## ScNiSb (F-43m, cubic), cell parameters taken from LuNiSb
r2SCAN meta-GGA results
net spin moment: 0.0 μ_B/atom

## Hf4RuAg3 (P4/mmm, tetragonal)
DFT (PBEsol) results
lowest Γ-point phonon frequency excluding acoustic modes (imaginary reported as negative): 45.06 cm⁻¹

## Mo2IrNiSi2 (F-43m)
r2SCAN meta-GGA results
DOS within ~0.4 eV of EF: 0.918 states/eV per atom

## bismuth ferrite (BiFeO3) (P4mm, tetragonal), [110] axis strained by +2.4%, remaining dimensions unchanged
HSE06 hybrid DFT results
largest on-site spin moment: 4.089 Bohr magnetons
experiment: BiFeO3 (R3c): ordered moment = 3.9 μB (for Fe, give or take 0.2, including the spin that spreads onto neighbouring oxygen, at 5 K, by inelastic neutron scattering, on a single crystal)

## Ga3Al3Sb2PAs3 (Cm, monoclinic), +1.5% axial strain in the [100] direction
SCAN results
electron effective mass: 0.22 m₀

## ordered Ba0.5Sr0.25Ca0.25S (P2/m, monoclinic)
SCAN+rVV10 results
calculated Eg: 2.5 eV

## PtZn3 (I4/mmm, tetragonal)
BLYP results
DOS within ~0.2 eV of EF: 0.244 states/eV per atom
Fermi-surface average of vF: 9.956 10⁵ m/s

## TaW5 (C2/m, monoclinic)
HSE06 hybrid DFT results
ΔHf: -0.1 eV atom⁻¹

## Co3Ru2Cu2 (C2/m), on the lattice of Co3Ni2Cu2
HSE03 results
net spin moment: 1.0 μ_B/atom

## Au2AgSn4 (R-3m, rhombohedral), under 1.5 GPa pressure
PET-MAD-S 1.6 (machine-learned potential) results
mean atomic volume: 24 Å³ per atom

## orthorhombic neptunium
r2SCAN meta-GGA results
bulk modulus: 159 GPa
experiment: bulk modulus = 119 GPa (polycrystal, 298 K, From ultrasonic speeds)

## Pb6SSe4Te (P3m1, trigonal)
GFN1-xTB (tight binding) results
mean atomic volume: 26 Å³ per atom